First-principles data

* TaPb2 [Fddd, #70], +3% [010] uniaxial strain: PET-OMat-S (machine-learned potential) E_strained − E_unstrained 7.323 meV per atom, σ_uniaxial (tensile > 0) 2.998 GPa
* FeMnAl2 [P4/mmm, #123]: r²SCAN (remark: doubtful: it relaxed to a cell whose proportions differ from the given one's by over 8%) lowest zone-center optical phonon frequency (negative if imaginary) 183.0 cm^-1
* Co7Pd2 [P-62m, #189]: PET-OMat-S (machine-learned potential) lowest zone-center optical phonon frequency (negative if imaginary) 48.20 cm^-1
* CsCuBr3 (cesium copper tribromide) [I4/mmm, #139], +1.6% [001] uniaxial strain: HSE06 calculated bandgap 0.7 eV [experiment: unstrained CsCuBr3 (orthorhombic, face-sharing octahedral dimers, C2221): band gap = 1.8 eV (powder, 300 K, diffuse reflectance UV-Vis)]
* MnPt2Co3 [C2/m, #12]: r²SCAN+rVV10 D(E) averaged from about 0.2 eV below to about 0.2 eV above E_F 0.696 states/eV per atom, near-E_F spin polarization -54.09 %, largest local spin magnetic moment μ_spin 3.769 μ_B
* α-nitrogen [Pa-3, #205], at a pressure of 1 GPa: HSE06+D3 (remark: doubtful: the pseudopotential, basis or grid may have caused an error) volume 18 Å3/atom
* Cu4Zr2Te5S [Cm]: r²SCAN0 calculated bandgap 1.4 eV
* RuCoSi [P4/nmm, #129], under biaxial strain of +3% in the (001) plane: r²SCAN net magnetization 0.5 μ_B/atom
* W3Pt [Pm-3n, #223]: HSE06 ΔH_f 0.1 eV/atom
* SrCaY4O8 [F-43m, #216]: MS1 directionally averaged hole effective mass (harmonic mean) 1.646 m0
* Sc4NiPt2Au [R-3m]: PET-OMat-S (machine-learned potential) lowest zone-center optical phonon frequency (negative if imaginary) 48.93 cm^-1
* Mn3Al5 [P4/mmm, #123]: PET-OMat-S (machine-learned potential) lowest zone-center optical phonon frequency (negative if imaginary) 102.8 cm^-1
* Ti10Mn8FeRu [I4/mmm, #139]: MACE-MPA-0 (machine-learned potential) volume 13 Å3/atom
* Ba3Pd2P4 [C2/m, #12]: PBEsol calculated bandgap 0.0 eV
* Mg3LiCu2 [P4/mmm, #123]: PET-OMat-S (machine-learned potential) Voigt–Reuss–Hill shear modulus 27.06 GPa, aggregate Young's modulus Y (VRH) 67.09 GPa, second-order elastic constant C11 71.43 GPa, second-order elastic constant C12 38.84 GPa, second-order elastic constant C13 34.23 GPa, second-order elastic constant C33 44.58 GPa
* In3GaTa4O16 [C2, #5], in the In3GaV4O16 lattice: r²SCAN (remark: doubtful) m_e* 1.08 m0
* Ge2Sn3C3 [Pm, #6], -0.75% [100] uniaxial strain: LDA D(E) averaged from about 0.2 eV below to about 0.2 eV above E_F 0.049 states/eV per atom
* Bi2Ge2Se7 [C2/m, #12]: MACE-MPA-0 (machine-learned potential) incompressibility 11 GPa
* ZnAl2Se4 (zinc aluminum selenide) [R-3m, #166], under biaxial strain of +1% in the (0001) plane: DD-r²SCANH calculated E_g^dir 2.568 eV [experiment: unstrained ZnAl2Se4 (I-4): band gap = 3.68 eV (single crystal, 10 K, direct, from A exciton series limit, E||c, excitonic reflection spectra)]
* SbTeSe4 [P2/m, #10]: OFR2 D(E) averaged from about 0.4 eV below to about 0.4 eV above E_F 0.361 states/eV per atom
* Pd6AgAl2 [Fmmm]: PBEsol D(E) averaged from about 0.2 eV below to about 0.2 eV above E_F 0.354 states/eV per atom, Voigt–Reuss–Hill shear modulus 51.21 GPa, aggregate Young's modulus Y (VRH) 140.1 GPa, ν_H 0.368, longitudinal wave speed c_L in a polycrystal 4.908 km/s, v_t (polycrystal) 2.243 km/s
* LiAgB2S4 [I-4]: TM (remark: doubtful: it includes the strain energy of another functional's geometry) ΔH_f -0.6 eV/atom
* TiWAlC [P-3m1, #164], in the TiCrAlC lattice: PBEsol D(E) averaged from about 0.2 eV below to about 0.2 eV above E_F 0.311 states/eV per atom
* Pt7Co [Fm-3m, #225]: HISS (remark: doubtful) volume 15 Å3/atom
* BeZnTe2 [P-4m2], -1.5% biaxial strain in the (001) plane: HSE06@PBE calculated E_g^dir 2.769 eV
* NaNbWO6 [P-42_1m, #113], under biaxial strain of +1% in the (001) plane: DD-RSH-CAM calculated bandgap 5.0 eV
* fcc argon, under biaxial strain of -0.8% in the (111) plane: LDA volume 30 Å3/atom
* InB5PSb5 [P3m1, #156]: PBEsol ΔH_f 0.3 eV/atom
* Sc5CuSe6S2 [R3m, #160]: PBEsol calculated bandgap 0.8 eV
* Cu2HgSiSeTe3 [Cc, #9]: r²SCAN ΔH_f -0.1 eV/atom
* NiPtAu2Ag4 [Pm, #6], under biaxial strain of -1.5% in the (001) plane: CHGNet 0.3.0 (machine-learned potential) E_strained − E_unstrained 3.963 meV per atom, average of the two in-plane principal stresses (tension taken as positive) -2.649 GPa
* tetragonal scheelite BiVO4 [I41/a], -2% uniaxial strain along [001]: HSE06 volume 13 Å3/atom [experiment: unstrained BiVO4 (Pbcn): volume = 13.46 Å³/atom (diffraction)]